formula	space group	theory	volume per atom [A^3/atom]	observed
Li1 Pb1 Rh1 Ti1	F-43m	PBEsol	15.8	-
Ba1 S4 Ti1	C2/c	PET-MAD-S 1.6 (machine-learned potential)	28.0	-
Cu4 Hf1 Se6 Zr1	Pm	rev-vdW-DF2	21.4	-
N2 O1 Ta1 Y1	Pmc2$_1$	PBEsol	12.8	-
Ag1 Cd1 Li1 S3 Se1 Si1	P1	HSE06	22.2	-
Ag1 Sc1 Se2	P-42$_1$m	r2SCAN	22.0	-
Hg3 S1 Te2	I-4m2	PET-OMat-S (machine-learned potential)	33.4	-
tin telluride (SnTe)	Pnma	rev-vdW-DF2	32.2	SnTe (Fm-3m): volume = 31.55 Å³/atom (diffraction)